Simulation summary

| Compound | Symmetry | System | Method | Remark | Cell volume per atom [Å3/atom] | experimental value |
|---|---|---|---|---|---|---|
| NbTi2SnO8 | Imm2 | - | WC | - | 11.4 | - |
| CaF2-type nickel disilicide | - | under uniaxial strain of -1% in the [110] direction | PET-MAD-S 1.6 (machine-learned potential) | - | 12.8 | unstrained NiSi2 (Fm-3m): volume = 13.17 Å³/atom (diffraction) |
| orthorhombic CoNiGe2 | Pmn2_1, No. 31 | - | r²SCAN | - | 13.1 | - |
| zincblende zinc telluride | - | - | r2SCAN+D3(BJ) | - | 27.7 | volume = 28.08 Å³/atom (diffraction) |
| orthorhombic Pd2RuPtSi8 | Pmm2, No. 25 | - | r²SCAN | - | 15.6 | - |
| 4H-SiC | P63mc | - | GGA-PBEsol | - | 10.3 | SiC (51-layer polytype, R3m): volume = 10.34 Å³/atom (diffraction) |
| monoclinic zinc metastannate | Cm, No. 8 | - | rigid-ion Morse (force field) | doubtful: it relaxed to a cell whose proportions differ from the given one's by over 8% | 12.2 | - |
| tetragonal Ru2PtAgAl | I4mm, No. 107 | - | GGA-PBEsol | - | 14.3 | - |
| tetragonal Zn4GeSiO8 | I-4, No. 82 | under uniaxial strain of -0.75% in the [001] direction | GGA-PBEsol | - | 11.7 | - |
| rhombohedral scandium chromite | R3c, No. 161 | - | MACE-MPA-0 (machine-learned potential) | - | 11.0 | - |
| cubic ordered Cd0.25Hg0.75Se | P-43m, No. 215 | under biaxial strain of -1.5% in the (001) plane | GGA-PBEsol | - | 28.6 | - |
| IrPd2NiGe2 | P-4m2 | - | r²SCAN | - | 14.6 | - |
| GaAl7As8 | P-4m2 | +1% biaxial strain in the (001) plane | GGA-PBE | - | 23.9 | - |
| trigonal TiNb2N3 | P-3m1, No. 164 | - | SevenNet-l3i5 (machine-learned potential) | - | 10.6 | - |
| Ga4N3P | Amm2 | - | GGA-PBEsol | - | 13.4 | - |
| TiSSe | P3m1 | - | PBE+D3(BJ) | - | 19.3 | - |
| trigonal PtGeSb2Te5 | P3m1, No. 156 | - | rev-vdW-DF2 | - | 28.2 | - |
| tetragonal molybdenum monoarsenide | I4_1md, No. 109 | under biaxial strain of -0.5% in the (001) plane | GGA-PBEsol | - | 15.8 | - |
| orthorhombic CdZnH2F2 | Cmmm, No. 65 | at a pressure of 5 GPa | optB88-vdW | - | 11.3 | - |
| B3N2P | P3m1 | - | GFN1-xTB (tight binding) | - | 7.8 | - |
| Ni6BSi2 | P-62m | -0.8% biaxial strain in the (10-10) plane | PET-OMAD-S (machine-learned potential) | - | 9.9 | unstrained Ni6BSi2 (P-62m): volume = 10.38 Å³/atom (diffraction) |
| tetragonal Li2FCl | P4/mmm, No. 123 | - | LDA | - | 12.1 | - |
| FePt2Cu | Pmmm | +2% uniaxial strain along [010] | EAM (force field) | - | 12.9 | - |
| hexagonal MnCo3 | P-6m2, No. 187 | - | LDA | doubtful | 9.8 | - |
| Ge9Si | R3m | - | LDA | - | 21.9 | - |
| PbSiAs2 | R3m | - | PET-MAD-S 1.6+D3(BJ) (machine-learned potential) | - | 29.1 | - |
| KLaHfNbO6 | F-43m | at 2.5 GPa | GGA-PBEsol | - | 13.1 | - |
| tetragonal LiZn2Al2 | P4/nmm, No. 129 | - | PET-OMAD-S (machine-learned potential) | - | 17.3 | - |
| zinc-blende CdS | F-43m | at 3 GPa | Stillinger-Weber (force field) | - | 23.7 | CdS (F-43m) at ambient pressure: volume = 24.81 Å³/atom (diffraction) |
| monoclinic BiPN2Cl4 | Cm, No. 8 | - | PBE+D3(BJ) | - | 25.0 | - |
| hexagonal TaNbCo3Cu3 | P-6m2, No. 187 | under biaxial strain of +1.2% in the (11-20) plane | GGA-PBEsol | - | 12.3 | - |
| hexagonal ordered Ge0.5Si0.5O2 | P6_3mc, No. 186 | - | r²SCAN | - | 18.7 | - |